First-principles data

- NaAlTe3 (P21/c), (100) surface: r2SCAN+rVV10 (remark: about 0.5 eV more on a face of like energy) E_vac − E_VBM (semilocal DFT) 4.58 eV, depth of the conduction band minimum below the vacuum level in semilocal DFT 3.52 eV
- HgGa4Sb4Te (I-4): r2SCAN+rVV10 density ρ 6.11 g/cm³, cohesive energy 2.80 eV atom⁻¹
- yttrium scandium nitride Y2ScN3 (P-3m1), (10-12) surface plane: band alignment in G0W0 (on r2SCAN's bands) IP (G0W0, most stable surface) 4.11 eV, G0W0 electron affinity of the most stable surface 3.05 eV
- mercury cadmium ruthenium telluride Hg8Cd3RuTe12 (P1), (111) surface plane: r²SCAN surface formation energy 0.24 J m-2
- lanthanum aluminum germanide La2AlGe2 (Immm), (010) surface plane: r2SCAN+rVV10 work function 3.78 eV
- CuGa2SbTe2 (I-4m2): the study of doping limits (r2SCAN, against HSE06's band edges) p-type pinning energy relative to the VBM -0.12 eV, EC − EF at the n-type doping limit -0.10 eV
- intermetallic LuPtIn (P-62m): r²SCAN calculated electronic band gap 0.00 eV
- Ti4Fe2As3 (Amm2): r²SCAN max. atomic moment 2.36 Bohr magnetons, volume magnetization μ0M 0.00 T, spin polarization ratio at the Fermi energy (absolute value) 0.00 %, lowest energy among non-FM spin configurations, referenced to FM -106 meV per magnetic atom
- copper cadmium aluminum telluride CuCdAlTe3 (C2221), (201) surface plane: r2SCAN+rVV10 surface formation energy 0.52 J m-2
- intermetallic Cs4Au7Sn2 (R-3m): r²SCAN rigidity modulus 14 GPa, modulus of elasticity in tension 37 GPa
- thallium barium silver telluride TlBaAg2Te4 (Cmcm), spin-restricted: r²SCAN volume per atom 31.3 A^3/atom
- cadmium cyanamide (R-3m): GGA-PBEsol volume per atom 13.0 A^3/atom [expt.: volume = 13.10 Å³/atom (diffraction)]
- ZnHf6N3 (P21/m): r2SCAN+rVV10 volume per atom 15.1 A^3/atom
- yttrium bismuth telluride Y3BiTe2 (P-3m1): r2SCAN+rVV10 rigidity modulus 32 GPa, modulus of elasticity in tension 82 GPa
- Ti3Pt7 (C2/m), interstitial P: r²SCAN Eb of one added P atom -2.05 eV, volume occupied by a single inserted P atom 19.7 Å³, change in total magnetic moment of the cell on adding one P atom 1.91 Bohr magnetons
- scandium silicide Sc2Si (I4/mcm): r²SCAN density ρ 3.22 g/cm³, decomposition energy (negative if stable) 115 meV atom⁻¹, cohesive energy 4.85 eV atom⁻¹, electronic density of states at the Fermi level N(EF) 0.68 per eV per atom
- ordered MgSe0.5S0.5(10-14) slab (R-3m): r²SCAN surface formation energy 0.43 J m-2
- TmFe2Al (P63/mmc), (0001) surface: RPBE RPBE ΔE_ads(*H) -0.66 eV, RPBE adsorption energy of OH -1.59 eV, ΔE(*H) − ΔE(*OH) (GGA-RPBE) 0.93 eV
- rhombohedral lanthanum oxyfluoride: r2SCAN+rVV10 calculated smallest direct gap 4.63 eV
- intermetallic Na15Sn4(110) slab (I-43d): RPBE (remark: on the second side of (110), with the saddle 0.15 eV below the gas) activation barrier Ea for dissociating gaseous H2O on the surface, calculated with the RPBE functional 0.00 eV
- scandium bismuth telluride Sc3Bi2Te (C2/m): r²SCAN formation energy -1.00 eV atom⁻¹
- rubidium lead telluride Rb2Pb2Te3 (I213): r2SCAN+rVV10 incompressibility 16 GPa
- intermetallic Zr2Fe3Ni4(001) slab (C2/m): r²SCAN surface formation energy 2.05 J m-2
- AgCuZnGeTe4(213) slab (I-4): r²SCAN surface formation energy 0.37 J m-2
- SrYGa3O7 (Cmm2): r²SCAN volume per atom 13.8 A^3/atom
- Bi3SbO7 (P-1): an optimally tuned hybrid with spin-orbit coupling calculated electronic band gap 3.61 eV [expt.: band gap = 2.71 eV (powder, UV-vis diffuse reflectance)]
- Ag2CdSiSeS3(010) slab (Cm): the study of adsorption in HSE06+D4 (starting from r2SCAN's structures) HSE06-D4 Ead of H 1.05 eV
- Hf5N2 (C2/c), interstitial Co: GGA-PBEsol Eb of one added Co atom -1.18 eV, volume occupied by a single inserted Co atom 12.4 Å³, change in total magnetic moment of the cell on adding one Co atom 0.00 Bohr magnetons
- barium bismuth oxide BaBi2O6 (P-31m): HSE calculated smallest direct gap 2.89 eV [expt.: optical gap = 1.93 eV (diffuse reflectance)]
- sodium thiocyanate (Pnma): r²SCAN formation energy -0.45 eV atom⁻¹ [expt.: formation enthalpy = -39.94 kcal/mol (298 K)]
- lanthanum gallium oxide La4Ga6O15 (Ima2), (100) surface plane: r²SCAN surface formation energy 1.26 J m-2
- antiperovskite Sc3AlC(210) slab (Pm-3m): r2SCAN+rVV10 surface formation energy 2.18 J m-2